DFT results

According to r2SCAN meta-GGA, a sheet of SnO (+4% biaxial strain in its plane) (remark: without LO-TO splitting) has a highest zone-center phonon frequency of 507 cm⁻¹.

According to r2SCAN meta-GGA, an atomically thin sheet of antimony telluride (-0.5% biaxial strain in its plane) has a calculated band gap of 1.0 eV.

Experimentally, Mn3Ga (tetragonal DO22, I4/mmm) has a band gap of 0 eV (a metal, no gap). At the DFT-LDA level, cubic Mn3Ga [Fm-3m] shows a calculated band gap of 0.0 eV.

At the DFT-LDA level, CuBiCl4 [C2/m] shows a mean electron effective mass of 0.64 electron masses.

According to GGA-PBE, an atomically thin sheet of Bi1 Sb1 Te3 has an electron affinity of 4.3 eV.

According to GGA-PBE, Li1 Na1 Nb1 O6 Ta1 [C2, #5] (-2% biaxial strain in the (100) plane) (remark: doubtful) has a mean electron effective mass of 3.32 electron masses.

At the PET-OMAD-S (machine-learned potential) level, Cd1 Ni1 O4 [Imma, #74] shows a bulk modulus of 41 GPa.

According to GGA-PBE, Zn2STe [P3m1] (at 0.5 GPa) has a change in volume of -0.937 %.

According to PET-OMat-S (machine-learned potential), C4 Si1 Ta6 V1 [P-6m2, #187] has an elastic constant C44 of 82.55 GPa, a Poisson's ratio (Hill average) of 0.327, a longitudinal speed of sound in a polycrystal of 5.338 km/s, a transverse speed of sound in a polycrystal of 2.709 km/s and an elastic Debye temperature of 383.2 K.

According to rev-vdW-DF2, Ga2 Ge2 Te5 [P-3m1, #164] has a formation energy of -0.1 eV per atom.

According to SevenNet-l3i5 (machine-learned potential), C1 Mo1 N1 Ta1 [P3m1, #156] (+3.6% shear strain between [0001] and [1-100]) has an energy relative to the unstrained cell of -3.236 meV/atom and a shear stress of -1.808 GPa.

According to DFT-LDA, MgGeO2 [Amm2] (remark: doubtful: it includes the strain energy of another functional's geometry) has a formation energy of -2.0 eV per atom.

At the RPBE level, Al2 As1 Ga4 P5 [Cm, #8] shows a hole mass (harmonic mean over directions) of 0.272 m_e.

As measured, RbBr (Fm-3m) has a volume of 40.65 Å³/atom (diffraction). At the PET-OMat-S (machine-learned potential) level, B1 rubidium bromide shows a volume of 43 Å³ per atom.

At the SevenNet-l3i5 (machine-learned potential) level, Al3 C5 Hf3 [P63/mmc, #194] (+2% biaxial strain in the (10-10) plane, other dimensions held) shows an energy relative to the unstrained cell of 12.99 meV/atom and a mean in-plane stress, positive in tension of 8.298 GPa.

According to r2SCAN meta-GGA, niobium monoxide [Pm-3m, #221] (-1% biaxial strain in the (001) plane) has a density of states within about 0.2 eV of the Fermi level of 0.331 states/eV per atom, an energy relative to the unstrained cell of 5.133 meV/atom and a mean in-plane stress, positive in tension of -6.679 GPa.

According to r2SCAN meta-GGA, Al1 B1 P2 [R3m, #160] has a lattice constant a of 3.525 Å, a lattice constant c of 17.83 Å, a density of 2.589 g/cm³ and a mean distance to the nearest neighbour of 2.083 Å.

According to r2SCAN meta-GGA, ordered Hf0.75Zr0.25N [Imm2, #44] (+2% uniaxial strain along [010]) has a lattice constant a of 3.136 Å, a lattice constant b of 11.08 Å, a lattice constant c of 5.433 Å, a density of 12.01 g/cm³, a mean distance to the nearest neighbour of 2.267 Å and a shortest distance from Hf to its first shell of neighbours of 2.260 Å.

According to revPBE, Co1 Fe1 Pt2 [F-43m, #216] has a net magnetic moment of 1.4 μB per atom.

At the r2SCAN meta-GGA level, C2 Li2 Pt1 [P-3m1, #164] (+0.5% uniaxial strain along [11-20]) (remark: doubtful: the gap is so narrow that the bands may be crossed or inverted) shows a calculated band gap of 0.0 eV.

According to revPBE, In3 P1 Sb2 [I4/mmm, #139] (remark: doubtful: it includes the strain energy of another functional's geometry) has a formation energy of 0.1 eV per atom.

At the r2SCAN meta-GGA level, As1 Br1 Ca1 Cd1 [Pmm2, #25] (at 1 GPa) shows a volume of 33 Å³ per atom.

According to GW (G0W0@PBE), ordered MoS1.25Te0.75 [Pm, #6] has a calculated band gap of 0.5 eV.

According to rSCAN, an atomically thin sheet of ordered W0.5Mo0.5Se2 (+3% biaxial strain in its plane) has an electron affinity of 4.4 eV.

Experiment gives unstrained FeB (beta-FeB type, Pnma) a saturation moment per atom of 0.55 μB (4 K, magnetometry). At the vdW-DF-cx level, iron monoboride [Pnma, #62] (+2% biaxial strain in the (010) plane) shows a net magnetic moment of 0.6 μB per atom.

According to AM05, C2 N2 Nb3 Ta1 [C2/m, #12] has a density of states within about 0.2 eV of the Fermi level of 0.337 states/eV per atom.

At the MACE-MPA-0+D3(BJ) (machine-learned potential) level, β-zirconium nitride iodide (-1% biaxial strain in the (0001) plane) shows a volume of 21 Å³ per atom.

According to r2SCAN meta-GGA, Al4 Hf1 O10 Ti1 [Amm2, #38] (+2.4% biaxial strain in the (001) plane) has a hole mass (harmonic mean over directions) of 1.170 m_e.

According to rVV10, B2 N1 P1 [C2/m, #12] has a mean electron effective mass of 0.28 electron masses.

According to DFT-LDA, Ti3Mo3Ge5 [Cm] has a calculated band gap of 0.0 eV.

According to GGA-PBEsol, Al4 Cu1 Ru1 [P4/mmm, #123] (-1.5% biaxial strain in the (110) plane) has a lattice constant a of 4.273 Å, a lattice constant c of 5.310 Å, a density of 4.669 g/cm³, a mean distance to the nearest neighbour of 2.509 Å, a shortest distance from Ru to its first shell of neighbours of 2.506 Å and a longest distance from Ru to its first shell of neighbours of 2.655 Å.

According to GGA-PBEsol, Bi1 Ni2 Sb1 Y2 [R3m, #160] (+3% biaxial strain in the (0001) plane, other dimensions held) has a mean distance to the nearest neighbour of 2.725 Å, a shortest distance from Y to its first shell of neighbours of 2.695 Å and a longest distance from Y to its first shell of neighbours of 3.256 Å.